Q: What does HSEsol give for hexagonal Al3BC in P6_3cm?
A: The calculated band gap is 1.0 eV.

Q: What does HSE06 hybrid DFT give for triclinic CrIrSb4C6O6F26 in P1?
A: The calculated band gap is 4.3 eV.

Task: estimate the G0W0 with spin-orbit coupling result for ZnBe2Te3 in Cc.
Answer: calculated band gap 2.9 eV

Task: estimate the an optimally tuned hybrid result for CaAl2O4 in P21.
Answer: calculated band gap 7.8 eV

Task: estimate the HSE06 hybrid DFT result for monoclinic Ca7PbHf12O32 in Cm.
Answer: calculated band gap 4.8 eV

Q: What does r2SCAN meta-GGA give for KCuO in I4/mmm?
A: The calculated band gap is 1.6 eV.

Q: What does DD-r2SCANH with spin-orbit coupling give for hexagonal Zn2InGaO5 in P6_3/mmc?
A: The calculated band gap is 4.0 eV.
In the lab, it shows a band gap of 3.23 eV (powder, optical gap).

Q: What does HSE06 hybrid DFT give for orthorhombic Bi2MoO6 in Cmce?
A: The calculated band gap is 0.9 eV.
In experiments on Bi2MoO6 (orthorhombic Aurivillius, Pca21), the band gap is 2.54 eV (powder, UV-vis diffuse reflectance).

Task: estimate the r2SCAN meta-GGA result for cubic Th31Zr in Pm-3m.
Answer: calculated band gap 0.0 eV

Q: What does HSE06 hybrid DFT give for orthorhombic Bi2Fe4O9 in Pbam?
A: The calculated band gap is 3.6 eV.
In the lab, it shows a band gap of 2.1 eV (approximate value).

Q: What does an optimally tuned hybrid with spin-orbit coupling give for Zn2Ge3O8 in P4332?
A: The calculated band gap is 5.6 eV.

Q: What does an optimally tuned hybrid with spin-orbit coupling give for tetragonal Ba3Sc2O6 in I4/mmm?
A: The calculated band gap is 4.1 eV.